1. InGaSe2, sheet: DFT (r2SCAN) a-axis lattice constant 3.895 angstrom, average nearest-neighbor distance 2.562 angstrom, thickness d from the bottommost to the topmost atom 5.070 angstrom
2. TiCu in P3m1: DFT-PBEsol a-axis lattice constant 2.694 angstrom, unit-cell edge length c 22.16 angstrom, theoretical density 6.643 g/cm³, average nearest-neighbor distance 2.619 angstrom, shortest interatomic distance involving Cu 2.500 angstrom; vs observed: TiCu (amorphous): density 6.25 g/cm³
3. HfTiO4 in Pmmn, under an applied pressure of 20 GPa: DFT-PBE a-axis lattice constant 3.409 angstrom, lattice parameter b 3.437 angstrom, unit-cell edge length c 9.942 angstrom, theoretical density 8.280 g/cm³, average nearest-neighbor distance 1.970 angstrom, minimum distance from Ti to its nearest neighbors 1.934 angstrom; vs observed: HfTiO4 (Pbcn) at ambient pressure: density 7.21 g/cm³
4. Gd2SeP in R-3m: DFT-PBEsol a-axis lattice constant 4.018 angstrom, unit-cell edge length c 19.96 angstrom, theoretical density 7.577 g/cm³, average nearest-neighbor distance 2.824 angstrom, minimum distance from Se to its nearest neighbors 2.920 angstrom, distance from selenium to the furthest atom in its first coordination sphere 2.920 angstrom
5. ZrTiSi2 in Pmn2_1, biaxial ε∥ = +1%, (010) plane: DFT-PBE a-axis lattice constant 3.767 angstrom, lattice parameter b 6.712 angstrom, unit-cell edge length c 5.236 angstrom, theoretical density 4.899 g/cm³, average nearest-neighbor distance 2.561 angstrom, minimum distance from Zr to its nearest neighbors 2.725 angstrom
6. In2AlPSb2 in Cm, biaxial ε∥ = +1.6%, (001) plane: DFT-PBE a-axis lattice constant 14.84 angstrom, lattice parameter b 4.475 angstrom, unit-cell edge length c 12.33 angstrom, theoretical density 4.747 g/cm³, average nearest-neighbor distance 2.664 angstrom, minimum distance from P to its nearest neighbors 2.452 angstrom
7. MoCrO6 in Pm: PBE+D3(BJ) (remark: doubtful) a-axis lattice constant 4.244 angstrom
8. In2AlN3 in Cmc2_1, biaxial ε∥ = -2.4%, (100) plane: DFT-PBE a-axis lattice constant 10.50 angstrom, lattice parameter b 5.785 angstrom, unit-cell edge length c 5.372 angstrom, theoretical density 6.076 g/cm³, average nearest-neighbor distance 1.982 angstrom, minimum distance from In to its nearest neighbors 2.163 angstrom
9. CrBr2 in P-1: PBE+D3(BJ) a-axis lattice constant 3.568 angstrom, lattice parameter b 3.889 angstrom, unit-cell edge length c 6.196 angstrom, theoretical density 4.572 g/cm³, average nearest-neighbor distance 2.517 angstrom, minimum distance from Cr to its nearest neighbors 2.517 angstrom; vs observed: CrBr2 (monoclinic, C2/m): density 4.236 g/cm³ (298 K)
10. B2 AuZn, under an applied pressure of 5 GPa: DFT-PBEsol a-axis lattice constant 3.096 angstrom, theoretical density 14.68 g/cm³, average nearest-neighbor distance 2.681 angstrom, minimum distance from Au to its nearest neighbors 2.681 angstrom, distance from gold to the furthest atom in its first coordination sphere 2.681 angstrom, ΔV/V -3.167 %; vs observed: AuZn (Pm-3m) at ambient pressure: a = 3.147 Å (diffraction)
11. SnWO5 in Pmn2_1, under an applied pressure of 6 GPa: DFT (r2SCAN) a-axis lattice constant 3.771 angstrom, lattice parameter b 3.836 angstrom, unit-cell edge length c 13.18 angstrom, theoretical density 6.660 g/cm³, average nearest-neighbor distance 1.871 angstrom, minimum distance from Sn to its nearest neighbors 1.916 angstrom
12. TaNb3As2P2 in Cm: DFT-PBEsol a-axis lattice constant 11.93 angstrom, lattice parameter b 3.365 angstrom, unit-cell edge length c 6.785 angstrom, theoretical density 8.540 g/cm³, average nearest-neighbor distance 2.536 angstrom, lattice angle β of the conventional cell 106.5 deg
13. HgPbSTe in R3m: DFT-PBEsol a-axis lattice constant 4.795 angstrom, unit-cell edge length c 18.70 angstrom, theoretical density 7.589 g/cm³, average nearest-neighbor distance 2.723 angstrom
14. MoSn3S8 in R-3m, -2.4% biaxial strain in the (11-20) plane: DFT-PBE a-axis lattice constant 7.390 angstrom, unit-cell edge length c 17.38 angstrom, theoretical density 4.209 g/cm³, average nearest-neighbor distance 2.503 angstrom, minimum distance from Mo to its nearest neighbors 2.437 angstrom, distance from molybdenum to the furthest atom in its first coordination sphere 2.449 angstrom
15. Ca3AsPO8 in R3m: DFT-PBEsol a-axis lattice constant 5.370 angstrom, unit-cell edge length c 18.70 angstrom, theoretical density 3.778 g/cm³, average nearest-neighbor distance 1.776 angstrom
16. CdZnAl4O8 in F-43m, under an applied pressure of 20 GPa: DFT (r2SCAN) a-axis lattice constant 8.020 angstrom, theoretical density 5.327 g/cm³, average nearest-neighbor distance 1.886 angstrom, average distance from the Al site to its 6 nearest neighbors 1.879 angstrom
17. TiMoTe4 in C2/m, uniaxial strain ε = -2% along [010]: rev-vdW-DF2 a-axis lattice constant 28.23 angstrom, lattice parameter b 3.522 angstrom, unit-cell edge length c 6.365 angstrom, theoretical density 7.045 g/cm³, average nearest-neighbor distance 2.738 angstrom, minimum distance from Ti to its nearest neighbors 2.751 angstrom
18. Li2Mn3AsO8 in C2/m: PBE+U a-axis lattice constant 10.07 angstrom, lattice parameter b 6.119 angstrom, unit-cell edge length c 6.087 angstrom, lattice angle β of the conventional cell 126.2 deg
19. Pd4GeSi in P-6: DFT-PBEsol a-axis lattice constant 6.564 angstrom, unit-cell edge length c 6.917 angstrom, theoretical density 10.16 g/cm³, average nearest-neighbor distance 2.478 angstrom
20. LuNi2O4 in C2/m: PBE+U a-axis lattice constant 6.144 angstrom, lattice parameter b 3.392 angstrom, unit-cell edge length c 8.323 angstrom, lattice angle β of the conventional cell 104.7 deg
21. Pb2MnNbO6 in P2_1/m: PBE+U a-axis lattice constant 5.819 angstrom, lattice parameter b 7.990 angstrom, unit-cell edge length c 5.825 angstrom, lattice angle β of the conventional cell 95.20 deg
22. ZrMoN2 in P-3m1, uniaxial strain ε = +2% along [0001]: DFT-PBEsol a-axis lattice constant 2.922 angstrom, unit-cell edge length c 5.927 angstrom, theoretical density 8.152 g/cm³, average nearest-neighbor distance 2.216 angstrom, minimum distance from Zr to its nearest neighbors 2.308 angstrom, distance from zirconium to the furthest atom in its first coordination sphere 2.308 angstrom
23. CuGaS2 in P4/mmm, uniaxial strain ε = -1.6% along [001]: PBE+D3(BJ) a-axis lattice constant 3.558 angstrom, unit-cell edge length c 4.860 angstrom, theoretical density 5.328 g/cm³, average nearest-neighbor distance 2.430 angstrom, minimum distance from Cu to its nearest neighbors 2.430 angstrom, distance from copper to the furthest atom in its first coordination sphere 2.516 angstrom; vs observed: unstrained CuGaS2 (chalcopyrite, I-42d): density 4.35 g/cm³
24. Mo3ReS6Se2 in P-6m2, uniaxial strain ε = +1% along [1-100]: PBE+D3(BJ) a-axis lattice constant 3.214 angstrom, unit-cell edge length c 24.27 angstrom, theoretical density 6.347 g/cm³, average nearest-neighbor distance 2.419 angstrom, minimum distance from Re to its nearest neighbors 2.387 angstrom, distance from rhenium to the furthest atom in its first coordination sphere 2.391 angstrom
25. Na2SiO3 in Cmc2_1, biaxial ε∥ = +1.2%, (010) plane: DFT-PBEsol a-axis lattice constant 10.68 angstrom, lattice parameter b 6.038 angstrom, unit-cell edge length c 4.877 angstrom, theoretical density 2.579 g/cm³, average nearest-neighbor distance 1.855 angstrom, minimum distance from Si to its nearest neighbors 1.614 angstrom; vs observed: Na2SiO3 (Cmc21): a = 10.43, b = 6.02, c = 4.81 Å (diffraction, on the paper's own axes); unstrained Na2SiO3 (Cmc21): density 2.61 g/cm³ (298 K)
26. GaAlO3, sheet: DFT-PBEsol a-axis lattice constant 2.974 angstrom, average nearest-neighbor distance 1.822 angstrom, thickness d from the bottommost to the topmost atom 4.418 angstrom
27. In2AlSbAs2 in P3m1: DFT-PBEsol a-axis lattice constant 4.311 angstrom, unit-cell edge length c 10.59 angstrom, theoretical density 5.147 g/cm³, average nearest-neighbor distance 2.584 angstrom, minimum distance from As to its nearest neighbors 2.455 angstrom, distance from arsenic to the furthest atom in its first coordination sphere 2.639 angstrom
28. In4GaSb5 in R3m: DFT-PBEsol a-axis lattice constant 4.555 angstrom, unit-cell edge length c 55.81 angstrom, theoretical density 5.653 g/cm³, average nearest-neighbor distance 2.769 angstrom
29. Cs2PbGeO4 in C2: DFT (r2SCAN) a-axis lattice constant 7.646 angstrom, lattice parameter b 10.12 angstrom, unit-cell edge length c 5.762 angstrom, theoretical density 5.133 g/cm³, average nearest-neighbor distance 2.163 angstrom, lattice angle β of the conventional cell 117.8 deg
30. GeSiO4 in P-3m1: DFT-PBE a-axis lattice constant 5.438 angstrom, unit-cell edge length c 8.989 angstrom, theoretical density 2.376 g/cm³, average nearest-neighbor distance 1.660 angstrom, minimum distance from Si to its nearest neighbors 1.618 angstrom, distance from silicon to the furthest atom in its first coordination sphere 1.645 angstrom
31. InBN2 in R3m, under an applied pressure of 2 GPa: DFT-PBE a-axis lattice constant 3.075 angstrom, unit-cell edge length c 15.59 angstrom, theoretical density 5.998 g/cm³, average nearest-neighbor distance 1.708 angstrom, minimum distance from In to its nearest neighbors 2.080 angstrom, distance from indium to the furthest atom in its first coordination sphere 2.131 angstrom
32. YAuH2O4 in Pm: DFT-PBE a-axis lattice constant 4.670 angstrom, lattice parameter b 3.678 angstrom, unit-cell edge length c 5.201 angstrom, theoretical density 6.559 g/cm³, average nearest-neighbor distance 1.453 angstrom, lattice angle β of the conventional cell 94.27 deg